strontium phosphide (SrP$_6$) (space group Fddd) by DFT (PBEsol) → volume per atom 19.7 Å^3/atom
Pd2CuGe (space group Pmmn) by PET-OMat-S (machine-learned potential) → volume per atom 14.3 Å^3/atom
beryllium zinc sulfide (Be$_2$Zn$_3$S$_5$) (space group R3m) by PET-OMAD-S+D3(BJ) (machine-learned potential) → volume per atom 16.7 Å^3/atom
Al5Sb3Se3 (space group Pmm2), +1.6% uniaxial strain along [010] by SevenNet-l3i5 (machine-learned potential) → volume per atom 29.7 Å^3/atom
In$_7$GaP$_5$Sb$_3$ (space group R3m) by hybrid DFT (HSE06) → volume per atom 28.2 Å^3/atom
Ta-V-W compound TaVW$_2$ (space group Fm$\bar{3}$m) by DFT (PBEsol) → volume per atom 15.4 Å^3/atom
ScCu2GeP (space group I4mm) by DFT (PBEsol) → volume per atom 14.6 Å^3/atom
Sc-Ni-Pt-Au compound ScNi$_2$Pt$_2$Au (space group Imm2), +2.4% biaxial strain parallel to (001) by DFT (PBEsol) → volume per atom 15.0 Å^3/atom
HfNbO4 (space group P-421m) by DFT (PBEsol) → volume per atom 12.1 Å^3/atom
Pb$_2$Sn$_2$SeS$_3$ (space group Cmmm), uniaxial strain ∥ [001]: -0.5% by MACE-MPA-0 (machine-learned potential) → volume per atom 26.9 Å^3/atom
cesium thallium chloride (Cs$_2$TlCl$_5$) (space group I4mm), uniaxial strain ∥ [110]: -0.75% by PET-OMat-S (machine-learned potential) → volume per atom 39.6 Å^3/atom; vs measured: unstrained Cs2TlCl5 (Pnma): volume 32.49 Å³/atom (diffraction)
K$_6$AsBi (space group P$\bar{6}$m2), -1% biaxial strain parallel to (10$\bar{1}$0) by DFT (r2SCAN) → volume per atom 40.7 Å^3/atom
rubidium hafnium oxide (Rb$_4$HfO$_4$) (space group I$\bar{4}$2m) by DFT (PBEsol) → volume per atom 28.9 Å^3/atom
titanium molybdenum carbide (Ti$_2$MoC$_2$) (space group P$\bar{6}$m2) by DFT (r2SCAN) → volume per atom 12.2 Å^3/atom
Ba-Li-Zn-Al compound BaLiZnAl (space group R3m) by vdW-DF → volume per atom 27.2 Å^3/atom
tin platinum sulfide (SnPt$_3$S$_8$) (space group C2/m) by rev-vdW-DF2 → volume per atom 19.5 Å^3/atom
Mg$_2$STe (space group Pmc2$_1$) by vdW-DF-C09 → volume per atom 28.0 Å^3/atom
Ca-Pd-Ag compound Ca$_5$PdAg$_4$ (space group P4/mmm), uniaxial strain ∥ [100]: -0.5% by DFT-LDA → volume per atom 22.1 Å^3/atom
BaSrH$_2$Br$_4$ (space group P1), P1 ordering, 50% unlike pairs by DFT (PBEsol) → volume per atom 27.3 Å^3/atom
B2 CoGa (space group Pm$\bar{3}$m), -1.5% biaxial strain parallel to (111) by r2SCAN+rVV10 → volume per atom 11.2 Å^3/atom; vs measured: unstrained CoGa (Pm-3m): volume 11.98 Å³/atom (diffraction)
Ga$_5$AlN$_3$As$_3$ (space group P3m1), +1.2% biaxial strain parallel to (0001) by DFT (PBEsol) → volume per atom 16.7 Å^3/atom
Co-Al compound CoAl$_6$ (space group R$\bar{3}$m) by DFT (PBEsol) → volume per atom 14.9 Å^3/atom
potassium thallium gold iodide (KTlAu$_2$I$_4$) (space group I222), -1.2% biaxial strain parallel to (010) by hybrid DFT (HSE06) → volume per atom 41.3 Å^3/atom
Fe-Pt-Ni compound Fe$_2$Pt$_3$Ni$_2$ (space group Cm), -2% biaxial strain parallel to (010) by EAM (force field) → volume per atom 12.1 Å^3/atom